Computed values

CdMnBi2 [P4/nmm] | DFT-PBEsol | theoretical density: 10.23 g/cm^3 | mean NN distance: 2.996 Å | lattice constant a: 4.613 Å | lattice constant c: 8.925 Å | avg. NN distance at the Cd site (12 neighbors): 3.237 Å
HfZr2GeO8 [I-4] | DFT-PBEsol | theoretical density: 7.201 g/cm^3 | mean NN distance: 1.939 Å | lattice constant a: 4.988 Å | lattice constant c: 10.41 Å | avg. NN distance at the Ge site (4 neighbors): 1.785 Å
HfSiC2 [P63mc] | DFT-PBE | theoretical density: 7.195 g/cm^3 | mean NN distance: 1.959 Å | lattice constant a: 3.368 Å | lattice constant c: 10.84 Å | avg. NN distance at the Hf site (4 neighbors): 2.131 Å
HfSi5N8 [I-4] | DFT-PBEsol | theoretical density: 4.892 g/cm^3 | mean NN distance: 1.757 Å | lattice constant a: 6.664 Å | lattice constant c: 6.589 Å | avg. NN distance at the Hf site (4 neighbors): 1.980 Å
YInAlN3 [P-3m1], P-3m1 order with 0% unlike pairs | DFT-PBE | theoretical density: 6.248 g/cm^3 | mean NN distance: 2.263 Å | lattice constant a: 3.249 Å | lattice constant c: 15.86 Å
Ge2ZrHfO6 [Pmm2] | DFT-r2SCAN | theoretical density: 6.152 g/cm^3 | mean NN distance: 2.045 Å | lattice constant a: 4.015 Å | lattice parameter b: 8.035 Å | lattice constant c: 4.275 Å | avg. NN distance at the Hf site (5 neighbors): 2.027 Å
Ge5C [I-4m2] | DFT-PBE | theoretical density: 5.281 g/cm^3 | mean NN distance: 2.300 Å | lattice constant a: 3.796 Å | lattice constant c: 16.37 Å | avg. NN distance at the C site (4 neighbors): 2.176 Å
CoAuZn3 [P3m1] | DFT (LDA) | theoretical density: 10.43 g/cm^3 | mean NN distance: 2.426 Å | lattice constant a: 4.065 Å | lattice constant c: 5.032 Å | average distance from the Zn site to the atoms in its nearest-neighbour shell: 2.603 Å
face-centered cubic nickel, magnetic moments reversed on every other (111) plane | DFT-PBEsol | theoretical density: 9.435 g/cm^3 | mean NN distance: 2.443 Å; vs observed: Ni (Fm-3m): density = 8.91 g/cm³ (300 K, bulk)
AgCuSn2 [Pnnm] | DFT-PBEsol | theoretical density: 8.297 g/cm^3 | mean NN distance: 2.675 Å | lattice constant a: 5.251 Å | lattice parameter b: 7.254 Å | lattice constant c: 4.296 Å | avg. NN distance at the Ag site (8 neighbors): 2.753 Å
rock-salt TiN [Fm-3m], -1% biaxial strain in the (001) plane | DFT-PBE | theoretical density: 5.436 g/cm^3 | mean NN distance: 2.104 Å | smallest first-neighbour distance of nitrogen: 2.104 Å | first-shell N bond distance (max.): 2.134 Å | strain perpendicular to the (001) plane: 0.396 %; vs observed: unstrained TiN (face-centred cubic, Fm-3m): density = 5.4 g/cm³ (298 K)
elemental silicon [I4/mmm], initial space group I4/mmm | DFT-PBE | theoretical density: 3.199 g/cm^3 | mean NN distance: 2.650 Å | lattice constant a: 3.317 Å | lattice constant c: 2.650 Å | closest interatomic contact involving silicon: 2.650 Å; vs observed: Si (cubic, Fd-3m): density = 2.33 g/cm³ (298 K)
orthorhombic tungsten hemicarbide | DFT-PBEsol | theoretical density: 17.09 g/cm^3 | mean NN distance: 2.096 Å | lattice constant a: 4.710 Å | lattice parameter b: 6.047 Å | lattice constant c: 5.183 Å | avg. NN distance at the W site (3 neighbors): 2.104 Å; vs observed: a = 4.719, b = 6.017, c = 5.181 Å (single crystal, single-crystal X-ray diffraction, on the paper's own axes); W2C (hexagonal): density = 17.34 g/cm³ (theoretical density)
zinc-blende mercury(II) telluride | DFT-PBE | theoretical density: 7.389 g/cm^3 | mean NN distance: 2.883 Å | lattice constant a: 6.657 Å | avg. NN distance at the Hg site (4 neighbors): 2.883 Å; vs observed: density = 8.1 g/cm³ (zincblende, 300 K), a = 6.453 Å (zincblende, 300 K)
In2Pd3Ge [R-3m] | DFT-PBE | theoretical density: 9.533 g/cm^3 | mean NN distance: 2.662 Å | lattice constant a: 5.671 Å | lattice constant c: 11.66 Å | avg. NN distance at the In site (16 neighbors): 3.188 Å
HfFeH2 [Cmmm] | DFT-PBEsol (remark: doubtful) | theoretical density: 11.79 g/cm^3 | mean NN distance: 1.886 Å | lattice constant a: 6.325 Å | lattice parameter b: 7.170 Å | lattice constant c: 2.937 Å | avg. NN distance at the Hf site (7 neighbors): 2.142 Å